First-principles data

## PtSe4V, P_Se defect (site 3 of 4) in a sheet, 3.12% P doping
HSEsol results
calculated largest Eg near the Fermi energy: 1.042 eV
calculated highest occupied to lowest unoccupied eigenvalue gap: 1.042 eV
net μ_spin per cell: 7 μ_B
highest spin moment of any atom: 1.334 μ_B

## HfS8SnTi2 in P2/m, O_i^0 defect, 24 atoms per supercell
HSE06+D3(BJ) results
calculated largest Eg near the Fermi energy: 0.470 eV
calculated highest occupied to lowest unoccupied eigenvalue gap: 0.470 eV

## CaO5Sn2 in Cmcm, V_O^0 defect (4-fold site), 48 atoms per supercell
PBEsol results
calculated largest Eg near the Fermi energy: 0.839 eV
calculated highest occupied to lowest unoccupied eigenvalue gap: 0.552 eV

## AlGa5NP5 in Pm
DD-PBE0 results
calculated largest Eg near the Fermi energy: 0.911 eV
calculated highest occupied to lowest unoccupied eigenvalue gap: 0.911 eV

## Ge4SSe3 in Pm, neutral S vacancy (site 1 of 2), 32-atom cell
mBJ results
calculated largest Eg near the Fermi energy: 0.706 eV
calculated highest occupied to lowest unoccupied eigenvalue gap: 0.706 eV
expt.: GeS0.25Se0.75 (alloy, Pnma): band gap = 1.27 eV (nanostructure, diffuse reflectance)

## cubic BiK3 in Fm-3m
HSEsol results
calculated largest Eg near the Fermi energy: 0.664 eV
calculated highest occupied to lowest unoccupied eigenvalue gap: 0.664 eV

## CuF6Rh in P-31c, Rh_Cu^0 defect, 48 atoms per supercell
HSE06 results
calculated largest Eg near the Fermi energy: 1.065 eV
calculated highest occupied to lowest unoccupied eigenvalue gap: 1.065 eV
net μ_spin per cell: 10 μ_B
highest spin moment of any atom: 1.176 μ_B

## Pb4Se2Sn3Te5 in Cm, Na_Pb defect (site 4 of 4), 1 out of 12
vdW-DF3-opt1 results
calculated largest Eg near the Fermi energy: 0.344 eV
calculated highest occupied to lowest unoccupied eigenvalue gap: 0.000 eV

## HgSSe2Zn2 in P3m1
HSE06 results
calculated largest Eg near the Fermi energy: 0.995 eV
calculated highest occupied to lowest unoccupied eigenvalue gap: 0.995 eV

## beta-As2Te3 in R-3m, S substituting for As, 1 in 14
SG4 results
calculated largest Eg near the Fermi energy: 0.311 eV
calculated highest occupied to lowest unoccupied eigenvalue gap: 0.000 eV
expt.: undoped As2Te3 (amorphous): optical gap = 0.83 eV (300 K, liquid quenched)

## Ba2CaMoO6 in C2/m
vdW-DF2 results
calculated largest Eg near the Fermi energy: 2.328 eV
calculated highest occupied to lowest unoccupied eigenvalue gap: 2.328 eV

## Ca2Li4MgN6Si2 in C2/m, As_N defect (7-fold site), 5.56% As doping
PBEsol results
calculated largest Eg near the Fermi energy: 2.730 eV
calculated highest occupied to lowest unoccupied eigenvalue gap: 2.730 eV

## ferroelectric LiTaO3 in R3c, V substituting for Ta, 1 in 14
revM11 results
calculated largest Eg near the Fermi energy: 10.24 eV
calculated highest occupied to lowest unoccupied eigenvalue gap: 10.24 eV
expt.: undoped LiTaO3 (R3c): band gap = 4.8 eV (powder, UV-vis diffuse reflectance)

## Hg3MgTe4 in Pmn21
r²SCAN results
calculated largest Eg near the Fermi energy: 0.422 eV
calculated highest occupied to lowest unoccupied eigenvalue gap: 0.422 eV

## Cd4S3Te in Pm, neutral S-on-Te antisite, 32-atom cell
PBEsol results
calculated largest Eg near the Fermi energy: 0.524 eV
calculated highest occupied to lowest unoccupied eigenvalue gap: 0.524 eV

## AlGa2In3P6 in Pm, V_P^0 defect (site 1 of 6), 24 atoms per supercell
PBEsol+D3(BJ) results
remark: doubtful: the moment doesn't fit the electron count, so bands are partly filled on this k-mesh
calculated largest Eg near the Fermi energy: 0.303 eV
calculated highest occupied to lowest unoccupied eigenvalue gap: 0.000 eV

## Ca2AuZn2As3 in P63/mmc
revPBE0 results
remark: doubtful
calculated largest Eg near the Fermi energy: 0.361 eV
calculated highest occupied to lowest unoccupied eigenvalue gap: 0.361 eV

## CuS7SnY3 in P63, P_S defect (site 1 of 3), 1 out of 14
r²SCAN results
remark: doubtful: the moment doesn't fit the electron count, so bands are partly filled on this k-mesh
calculated largest Eg near the Fermi energy: 1.659 eV
calculated highest occupied to lowest unoccupied eigenvalue gap: 0.000 eV

## BeCd2O3 in Cmc21
GW (G0W0 from r²SCAN) results
calculated largest Eg near the Fermi energy: 1.927 eV
calculated highest occupied to lowest unoccupied eigenvalue gap: 1.927 eV

## CaO4Tl2 in Cmcm, Pb_Tl defect, 1 out of 12
HSE06 results
calculated largest Eg near the Fermi energy: 0.783 eV
calculated highest occupied to lowest unoccupied eigenvalue gap: 0.000 eV

## Cu3N in Pm-3m
HSE06 results
calculated largest Eg near the Fermi energy: 0.951 eV
calculated highest occupied to lowest unoccupied eigenvalue gap: 0.951 eV
expt.: band gap = 1.75 eV

## AgCdAlTe3 in Cm, Na substituting for Cd, 1 in 6
optPBE-vdW results
calculated largest Eg near the Fermi energy: 0.545 eV
calculated highest occupied to lowest unoccupied eigenvalue gap: 0.000 eV

## AgCsRbSb in P21/m, V_Cs^0 defect, 32 atoms per supercell
DD-r²SCANH results
calculated largest Eg near the Fermi energy: 1.465 eV
net μ_spin per cell: 1 μ_B
highest spin moment of any atom: 0.252 μ_B

## ZnS in Cm, Si substituting for Zn (site 2 of 5), 1 in 15
HSE06 results
calculated largest Eg near the Fermi energy: 1.860 eV
calculated highest occupied to lowest unoccupied eigenvalue gap: 1.860 eV
expt.: undoped ZnS (β, F-43m): band gap = 3.66 eV

## ClO3ScSr2 in P4/nmm, V_Cl^0 defect, 28 atoms per supercell
HSE06 results
calculated largest Eg near the Fermi energy: 2.884 eV
calculated highest occupied to lowest unoccupied eigenvalue gap: 0.901 eV
net μ_spin per cell: 1 μ_B
highest spin moment of any atom: 0.040 μ_B

## TeSe2, sheet
HSE06 results
calculated largest Eg near the Fermi energy: 0.921 eV
calculated highest occupied to lowest unoccupied eigenvalue gap: 0.921 eV

## titanite-type CaGe2O5 in C2/c, Re_Ca defect, 16.7% Re doping
HSE06 results
calculated largest Eg near the Fermi energy: 1.994 eV
calculated highest occupied to lowest unoccupied eigenvalue gap: 0.703 eV
net μ_spin per cell: 3 μ_B

## gahnite (Al2O4Zn)
DD-RSH-CAM results
calculated largest Eg near the Fermi energy: 8.091 eV
calculated highest occupied to lowest unoccupied eigenvalue gap: 8.091 eV

## K2NaO4Sb in I-4, V_Sb^0 defect, 32 atoms per supercell
r²SCAN+D3(BJ) results
calculated largest Eg near the Fermi energy: 1.124 eV
calculated highest occupied to lowest unoccupied eigenvalue gap: 0.606 eV

## As8Ga7In in Pm
HSE06 results
calculated largest Eg near the Fermi energy: 1.085 eV
calculated highest occupied to lowest unoccupied eigenvalue gap: 1.085 eV

## Al6AsIn2Sb7 in P3m1, Pb_In defect (next to 3 As and 1 Sb), 1 out of 6
HSE06 results
remark: doubtful: the moment doesn't fit the electron count, so bands are partly filled on this k-mesh
calculated largest Eg near the Fermi energy: 0.536 eV
calculated highest occupied to lowest unoccupied eigenvalue gap: 0.000 eV
net μ_spin per cell: 0.500 μ_B
highest spin moment of any atom: 0.058 μ_B

## Cd3MgO6Zn2 in R3, Ca_Mg defect, 1 out of 4
HSE06 results
calculated largest Eg near the Fermi energy: 1.873 eV
calculated highest occupied to lowest unoccupied eigenvalue gap: 1.873 eV